Calculations on HfSnPt2S8 (space group P2/m, #10) with rev-vdW-DF2 yield a heat of formation of -0.8 eV per atom. With PET-OMat-S (machine-learned potential), we obtain for YCoIn5 (space group P4/mmm, #123) a V/N of 23 Å³/atom. Calculations on Rh2Ga2Sn (space group P-3m1) with LDA (VWN) yield a density of states N(E) averaged over approximately EF ± 0.2 eV of 0.559 states/eV per atom. With DFT-PBEsol, we obtain for Sr2YTaO6 (space group P21/c) a V/N of 14 Å³/atom. In the lab, Sr2YTaO6 (P21/c) shows a volume of 14.04 Å³/atom (293 K, diffraction). With LAK, we obtain for BaPtN (space group P42/mmc) a density of states N(E) averaged over approximately EF ± 0.2 eV of 0.285 states/eV per atom. With r2SCAN+D3(BJ), we obtain for LaZnAl2Ge (space group I4mm, #107) a density of states N(E) averaged over approximately EF ± 0.2 eV of 0.490 states/eV per atom. Calculations on ordered In0.2Sc0.8N (space group I4/m, #87) with DFT-r2SCAN yield a density of 5.168 g cm⁻³, an average nearest-neighbor distance of 2.215 Å, a cell length a of 7.188 Å, a lattice parameter c of 4.536 Å and an average nearest-neighbor distance at the 6-coordinate In site of 2.319 Å. Calculations on MnNi4Au (space group P-1) (on the lattice of MnPd4Au) with DFT-PBEsol yield a density of states N(E) averaged over approximately EF ± 0.4 eV of 1.723 states/eV per atom, a spin polarization around the Fermi energy of -34.35 % and a maximum local spin moment of 3.931 Bohr magnetons. With PBEsol+DMFT, we obtain for RuPdNi2B2 (space group Fmm2, #42) (-2.4% (010) biaxial strain) a largest long-lived d-shell local moment in the paramagnetic state of 0.110 Bohr magnetons, a largest instantaneous d-electron local moment of 1.526 Bohr magnetons and a quasiparticle mass enhancement of 1.297. With DFT-PBEsol, we obtain for CrGa (space group P4/nmm, #129) a heat of formation of 0.0 eV per atom. Calculations on PbGe4SiN8 (space group I-4, #82) (+0.8% strain applied along the [001] axis) with DFT-PBEsol yield a calculated direct band gap of 1.188 eV. With PET-OMat-S (machine-learned potential), we obtain for Hf3Te2Se (space group R32) a Voigt–Reuss–Hill shear modulus of 71.73 GPa, an aggregate Young's modulus Y (VRH) of 178.7 GPa, a second-order elastic constant C11 of 172.0 GPa, a second-order elastic constant C12 of 71.55 GPa, a second-order elastic constant C13 of 87.57 GPa and a second-order elastic constant C33 of 234.3 GPa. With DFT-PBEsol, we obtain for MgPbSn2Se4 (space group P2/m, #10) (+5.4% shear deformation between [100] and [010]) an energy relative to the unstrained structure of 6.576 meV/atom and a shear stress of 1.536 GPa. Calculations on strontium orthovanadate (space group R-3m, #166) (+1.5% uniaxial deformation along [1-100], cell otherwise fixed) with MACE-MPA-0 (machine-learned potential) yield an energy relative to the unstrained structure of 1.005 meV/atom and a uniaxial stress σ (positive in tension) of 1.421 GPa. With DFT-PBEsol, we obtain for MgCd2Se3 (space group P3m1, #156) (fixed MgCd2S3 cell) a direction-averaged hole mass mh (harmonic mean) of 0.274 m0. With DFT-r2SCAN, we obtain for Ta2Ru4CoNi (space group P4/mmm, #123) (-2% strain applied along the [001] axis) an average Poisson strain of 0.854 %.